Calculated properties

When ordered Ta$_{0.5}$Nb$_{0.5}$Si (space group R-3m) (at 8 GPa) is calculated with r2SCAN, the computed band gap is 0.00 eV. We ran GW (G0W0@PBE) on cubic strontium difluoride (+2% biaxial strain in the (110) plane) and found that its computed band gap is 10.03 eV. We ran r2SCAN on CuFe (space group P-6m2) (-3% biaxial strain in the (10-10) plane) and found that its computed band gap is 0.00 eV. When alpha-caesium chloride (-1% biaxial strain in the (111) plane) is calculated with GW (G0W0@PBE), the computed band gap is 7.78 eV. As measured, unstrained CsCl (Pm-3m) has a band gap of 8.4 eV (approximate, exciton absorption not clearly separated, optical absorption). When HfZrS4 (space group P2/m) (+6.75% shear strain between [010] and [100]) is calculated with GW (G0W0@PBE), the computed band gap is 1.46 eV. When ordered Mg$_{0.25}$Zn$_{0.5}$Hg$_{0.25}$Se (space group Pmm2) (+0.5% biaxial strain in the (001) plane) is calculated with HSE06@PBE, the computed band gap is 1.52 eV. We ran LDA on Ti$_{3}$TaSi$_{8}$ (space group C222) and found that its computed band gap is 0.00 eV. When Ta3SbO10 (space group Pm) (+2.25% uniaxial strain along [010], other dimensions held) is calculated with PBE, the computed band gap is 0.81 eV. When Hf$_{2}$S$_{3}$O (space group P2$_{1}$) (+1.2% biaxial strain in the (001) plane) is calculated with PBE, the computed band gap is 1.28 eV. We ran r2SCAN on Ba$_{4}$TlCdSn$_{2}$ (space group R-3m) and found that its computed band gap is 0.00 eV. We ran HSE06@PBE on ZrHfMgSrO6 (space group Pmm2) (at 4 GPa) and found that its computed band gap is 4.46 eV. We ran GW (G0W0@LDA) on ScCuS$_{2}$ (space group P3m1) and found that its computed band gap is 1.80 eV. When it is measured, the band gap is 1.8 eV (optical absorption). We ran PBEsol on ordered In$_{1.5}$Al$_{0.5}$NSb (space group Pmm2) (-2.4% uniaxial strain along [010]) and found that its computed band gap is 0.00 eV. We ran LAK on ordered AlP$_{0.25}$As$_{0.5}$Sb$_{0.25}$ (space group Amm2) and found that its computed band gap is 1.35 eV. When LiCuCl$_{2}$ (space group R3m) (at 1.5 GPa) is calculated with GLLB-SC, the computed band gap is 3.95 eV. We ran r2SCAN+rVV10 on PbZrO3 (space group P4mm) (+2% biaxial strain in the (001) plane) and found that its computed band gap is 2.51 eV. When cubic dipotassium hexafluoromanganate is calculated with PBEsol, the computed band gap is 2.48 eV. We ran HSE06@PBE on ordered Sn$_{0.25}$Ge$_{0.75}$S$_{0.25}$Se$_{0.75}$ (space group Pm) (+3.6% uniaxial strain along [010]) and found that its computed band gap is 1.25 eV. We ran HSE06@PBE on CdSnO$_{2}$ (space group P4mm) and found that its computed band gap is 1.12 eV. We ran PBE on ScCrH$_{2}$ (space group Pmmm) (+2% uniaxial strain along [001], other dimensions held) and found that its computed band gap is 0.00 eV. When RbCl (space group Pm-3m) (+1% biaxial strain in the (110) plane, other dimensions held) is calculated with GLLB-SC, the computed band gap is 9.38 eV. Measurements on unstrained RbCl (Fm-3m) find a band gap of 8.5 eV. When Ni$_{2}$CuSn (space group F-43m) (at 6 GPa) is calculated with PBE, the computed band gap is 0.00 eV. When tetragonal perovskite lead(II) titanate is calculated with GW (G0W0@PBE), the computed band gap is 3.58 eV. When titanium orthosilicate (space group Cmmm) (+2% uniaxial strain along [001], other dimensions held) is calculated with GW (G0W0@PBE), the computed band gap is 2.65 eV.